{"formula": "AgC2GaV4", "sg": "P-6m2", "xc": "N12", "average volume per atom [A^3/atom]": 11.9}
{"formula": "InVO4", "sg": "Cmcm", "case": "+1.6% uniaxial strain along [100]", "xc": "DFT (PBEsol)", "average volume per atom [A^3/atom]": 13.6, "observed": "unstrained InVO4 (Cmcm): volume = 13.53 Å³/atom (diffraction)"}
{"formula": "Br2CaSr", "sg": "R-3m", "xc": "PET-MAD-S 1.6 (machine-learned potential)", "average volume per atom [A^3/atom]": 40.6}
{"formula": "LiYAuGa", "sg": "F-43m", "xc": "DFT (r2SCAN)", "average volume per atom [A^3/atom]": 18.2}
{"formula": "TaNb5As2P4", "sg": "P1", "xc": "DFT (PBEsol)", "average volume per atom [A^3/atom]": 16.1}
{"formula": "CuNi3", "sg": "P4/mmm", "xc": "hybrid DFT (HSE06)", "average volume per atom [A^3/atom]": 11.1}
{"formula": "CdHgSeTe", "sg": "P3m1", "xc": "hybrid DFT (HSE06)", "average volume per atom [A^3/atom]": 32.3}
{"formula": "AsGaS4", "sg": "I-4", "case": "P = 3 GPa", "xc": "AM05", "average volume per atom [A^3/atom]": 21.3}
{"formula": "Ga3InN4", "sg": "P-43m", "case": "under uniaxial strain of +1% in the [110] direction", "xc": "SevenNet-0 (machine-learned potential)", "average volume per atom [A^3/atom]": 12.8}
{"formula": "BaSbZn2", "sg": "P4mm", "xc": "HISS", "average volume per atom [A^3/atom]": 29.5}
{"formula": "Al2Mg6N", "sg": "Fm-3m", "xc": "hybrid DFT (HSE06)", "average volume per atom [A^3/atom]": 18.2}
{"formula": "F5V", "sg": "P4/n", "xc": "DFT (LDA)", "average volume per atom [A^3/atom]": 11.8, "observed": "F5V (Pnma): volume = 14.16 Å³/atom (diffraction)"}
{"formula": "CdSe", "sg": "P3121", "xc": "HSEsol", "average volume per atom [A^3/atom]": 24.7, "observed": "CdSe (P63mc): volume = 28.05 Å³/atom (diffraction)"}
{"formula": "Ti2ZnZr3", "sg": "P4/mmm", "xc": "hybrid DFT (HSE06)", "average volume per atom [A^3/atom]": 19.9}
{"formula": "CaO8V2Zn3", "sg": "R-3m", "xc": "DFT (PBEsol)", "average volume per atom [A^3/atom]": 11.1}
{"formula": "Hf2N2Ti", "sg": "R-3m", "xc": "PET-MAD-S 1.6 (machine-learned potential)", "average volume per atom [A^3/atom]": 12.9}